1. monoclinic Zr$_2$NiAs (P2$_1$/m, #11): r²SCAN+rVV10, with independent particles film k at 193 nm 2.21, film n at 193 nm 1.80
2. tetragonal Zr$_3$Ir (I$\bar{4}$2m, #121): DFT-r2SCAN mass density 9.30 g/cm3, E$_{compound}$ − E$_{competing}$ phases 1 meV/atom, crystal binding energy relative to isolated atoms 6.62 eV per atom, DOS at the Fermi level 1.00 per eV per atom
3. orthorhombic indium oxide hydroxide(010) slab (Pmn2$_1$, #31): r²SCAN+rVV10 γ$_{surf}$ 1.1 J/m^2
4. Cr23C6 (Fm-3m): DFT-r2SCAN formation enthalpy 0.1 eV per atom; vs lab value: formation enthalpy = -289.9 kJ/mol, or -0.1036 eV/atom (298 K, adiabatic oxygen combustion calorimetry)
5. Sr2YTaO6 (P21/c): r²SCAN+rVV10 bulk modulus 154 GPa
6. orthorhombic MgZn$_3$O$_4$(100) slab (Pmn2$_1$, #31): r²SCAN+rVV10 γ$_{surf}$ 1.4 J/m^2
7. monoclinic CuZnAlTe$_3$ (Cm, #8): r²SCAN+rVV10 aa component of the lattice thermal conductivity tensor at 300 K (BTE with r2SCAN force constants) 10.77 W/m·K, lattice thermal conductivity along the b axis at 300 K (BTE, r2SCAN) 12.35 W/m·K, κ$_L$,c(300 K) from DFT (r2SCAN) + phonon BTE 10.32 W/m·K, Λ$_{50}$ at 300 K (phonon BTE, r2SCAN) 163.9 nm, average LTC at 300 K excluding isotope scattering, from r2SCAN Boltzmann transport calculations 11.43 W/m·K, 4ph scattering rate Γ$_{4ph}$ normalised by the total rate for heat-carrying modes at 300 K (BTE with r2SCAN force constants) 16.2 %
8. zinc-blende ZnS: Boltzmann equation in the hybrid HSE06 coherence fraction κ$_C$/κ$_L$ at 300 K (HSE06, BTE) 1.01 %, ratio of κ$_L$ along the most conductive direction to that along the least conductive at 300 K (Boltzmann transport, HSE06) 1.00, smallest eigenvalue of κ$_{lat}$ (HSE06, phonon BTE, T = 300 K) 35.47 W/m·K, average phonon linewidth-to-frequency ratio at 300 K from the Boltzmann transport equation with HSE06 1.93 %, HSE06 lattice thermal conductivity κ$_{lat}$ at 300 K, averaged over x, y and z 35.5 W/m·K; vs lab value: thermal conductivity = 27.2 W/(m K) (298 K, multispectral-grade CVD)
9. triclinic In$_3$AsSe$_6$ (P$\bar{1}$, #2): r²SCAN+rVV10 bulk modulus 26 GPa
10. monoclinic Y$_3$HfN$_4$ (C2/m, #12): DFT-r2SCAN magnetic moment 0.0 Bohr magnetons per atom
11. rhombohedral InSb$_2$Te$_4$ (R$\bar{3}$m, #166): r²SCAN, intrinsic part, bands filled at 300 K collinear spin Hall conductivity from r2SCAN with spins parallel to the spin current 40 ħ/e S/cm, spin Hall conductivity (r2SCAN) 90 ħ/e S/cm
12. cubic Cr$_3$RhN (Pm$\bar{3}$m, #221): r²SCAN+rVV10 average volume per atom 12 A^3/atom
13. cubic aurous sulfide(110) slab (Pn$\bar{3}$m, #224): DFT-r2SCAN γ$_{surf}$ 0.5 J/m^2
14. triclinic Gd$_2$AsO$_5$ (P$\bar{1}$, #2): DFT-r2SCAN formation enthalpy -2.8 eV per atom
15. orthorhombic Ca$_2$RhPtP$_2$ (Pmc2$_1$, #26): DFT-r2SCAN magnetic moment 0.0 Bohr magnetons per atom
16. monoclinic NbS$_2$Cl$_2$ (C2/m, #12): r²SCAN+rVV10 mass density 3.50 g/cm3, E$_{compound}$ − E$_{competing}$ phases -52 meV/atom, crystal binding energy relative to isolated atoms 4.39 eV per atom; vs lab value: density = 3.45 g/cm³ (monoclinic, X-ray density)